DFT results

HSEsol run on β-BeO(001) surface, 6.7-Å-thick slab finished: computed E_g (direct) = 6.851 eV; vs observed: bulk BeO (bromellite, P63mc): band gap 10.2 eV
PBE+D3(BJ) run on monoclinic WMoO4 (Cm), sheet, 1-layer slab finished: ionization potential = 6.53 eV
GGA-PBE run on rhombohedral GaAl3N4 (R-3m), neutral N-site vacancy (V_N) (next to 6 Al), supercell of 32 atoms finished: average nearest-neighbor outward relaxation at the defect site = 0.012 angstrom, largest displacement magnitude among host-lattice atoms = 0.031 angstrom
GGA-PBE run on Ga5AlN6 (P31m), (10-10) surface, 14.4 Å film finished: ionization potential = 5.90 eV
HSE06@PBE run on rhombohedral Zn2SSe(11-20) surface (R3m), 5.8-Å-thick slab finished: computed E_gap = 3.15 eV
GGA-PBEsol run on monoclinic HfZrSe4(010) surface (P2_1/m), 4.0-Å-thick slab finished: electron affinity = 4.37 eV
r²SCAN run on cubic Ta(110) surface (Im-3m), 11.6-Å-thick slab finished: surface energy per unit area = 2.54 J m⁻²; vs observed: Ta (Im-3m): mean surface energy 2.5 J/m² (at the melting point)
DFT-LDA run on KIF4 (Fmmm), Se substituting for I, 1 in 4 finished: substitution energy = 0.85 eV
GGA-PBEsol run on wurtz-stannite Li2CdSnS4 finished: computed E_gap = 1.92 eV; vs observed: band gap 3.26 eV (powder, diffuse reflectance)
GGA-PBE run on monoclinic Ga6P3Sb2As(100) surface (C2), 6.1-Å-thick slab finished: surface energy per unit area = 0.53 J m⁻²
r²SCAN run on orthorhombic ZnSiN2 (Pna21), (100) surface, 13.1 Å film finished: electron affinity = 3.17 eV
GGA-PBE run on normal spinel Mg2SnO4 finished: computed widest band gap in the vicinity of the Fermi level = 2.254 eV, computed E_LUMO − E_HOMO = 2.254 eV
GGA-PBEsol run on marcasite-type CuSe2(100) surface, 12.5-Å-thick slab finished: density of states within about 0.2 eV of the Fermi energy = 0.464 states/eV per atom
GGA-PBE run on PdAl2, (111) film, about 14 Å thick finished: unit-cell edge length a = 4.203 angstrom, avg. NN distance r_NN = 2.541 angstrom, z_max − z_min of the atomic positions = 11.50 angstrom
DFT-LDA run on orthorhombic PbCl2(010) surface, 9.0-Å-thick slab finished: electron affinity = 3.61 eV
vdW-DF2 run on rutile VO2(100) surface, 11.3-Å-thick slab finished: density of states within about 0.2 eV of the Fermi energy = 0.411 states/eV per atom, spin polarization ratio near the Fermi energy = 98.25 %, maximum local spin moment = 1.284 Bohr magnetons
DFT-LDA run on TaTe2 (P63/mmc), sheet, 4 layers finished: density of states within about 0.2 eV of the Fermi energy = 0.666 states/eV per atom
PBE+rVV10L run on W, (001) film, ~8 Å thick, outermost W replaced by Mo finished: density of states within about 0.2 eV of the Fermi energy = 0.813 states/eV per atom
rVV10 run on monoclinic WMoO6 (Pm) finished: unit-cell edge length a = 3.876 angstrom, b-axis length = 3.746 angstrom, c lattice constant = 7.289 angstrom, mass density = 6.063 g/cc, avg. NN distance r_NN = 1.791 angstrom, average nearest-neighbor distance around Mo (CN = 5) = 1.908 angstrom
GGA-PBE run on monoclinic Sc2AlInO6 (Cm) finished: average nearest-neighbor distance around Al (CN = 6) = 2.042 angstrom, average nearest-neighbor distance around In (CN = 6) = 2.186 angstrom
AM05 run on wurtzite AlP (P63mc), (10-10) surface, 13.5 Å film finished: ionization potential = 5.60 eV
r²SCAN run on monoclinic AlB3N2P2(010) surface (Cm), 6.1-Å-thick slab finished: computed E_g (direct) = 1.453 eV
GGA-PBE run on SrGe2 (P-3m1), Ca substituting for Sr, 1 in 9 finished: substitution energy = 0.16 eV
PET-OMAD-S (machine-learned potential) run on orthorhombic HfSnS4 (Imma) finished: E_form = -0.97 eV atom⁻¹